{"compound": "CdHgZnSe3", "space_group": "P3m1", "method": "PET-MAD-S 1.6 (machine-learned potential)", "heat of formation [eV atom⁻¹]": -0.61}
{"compound": "SbTe3Se2", "space_group": "Pm", "method": "PBEsol", "heat of formation [eV atom⁻¹]": -0.06}
{"compound": "KPtF6", "space_group": "R-3", "method": "SevenNet-l3i5 (machine-learned potential)", "heat of formation [eV atom⁻¹]": -1.80}
{"compound": "RbNaS", "space_group": "F-43m", "method": "r2SCAN", "heat of formation [eV atom⁻¹]": -1.13}
{"compound": "In5N4", "space_group": "R-3m", "method": "RPA@r²SCAN", "heat of formation [eV atom⁻¹]": 0.17}
{"compound": "Ti2CO", "space_group": "P4/mmm", "method": "r²SCAN+rVV10", "heat of formation [eV atom⁻¹]": -1.94}
{"compound": "HfPtAg2", "space_group": "I4/mmm", "method": "SOGGA", "heat of formation [eV atom⁻¹]": -0.42}
{"compound": "Hg2Cu3S5", "space_group": "R3m", "method": "r2SCAN", "heat of formation [eV atom⁻¹]": -0.20}
{"compound": "bismuth triselenide", "space_group": "P-3m1", "method": "r²SCAN+D3(BJ)", "heat of formation [eV atom⁻¹]": -0.43, "expt.": "Bi2Se3 (R-3m): formation enthalpy -140.2 kJ/mol (298 K)"}
{"compound": "AgTlTe", "space_group": "P-6m2", "method": "MACE-MPA-0 (machine-learned potential)", "heat of formation [eV atom⁻¹]": -0.23, "expt.": "AgTlTe (Pnma): formation enthalpy -62.8 kJ/mol (298 K, EMF)"}
{"compound": "HfRuCoSi", "space_group": "F-43m", "method": "HSE06", "heat of formation [eV atom⁻¹]": -0.75}
{"compound": "Sn2TiSe4Te2", "space_group": "C2/m", "method": "rev-vdW-DF2", "remark": "doubtful: it relaxed to a cell whose proportions differ from the given one's by over 8%", "heat of formation [eV atom⁻¹]": -0.47}